DFT results

| Formula | observed | Theory | Volume [Å³/atom] |
|---|---|---|---|
| orthorhombic perovskite barium titanate | volume 12.85 Å³/atom (diffraction) | CHGNet 0.3.0 (machine-learned potential) | 13.6 |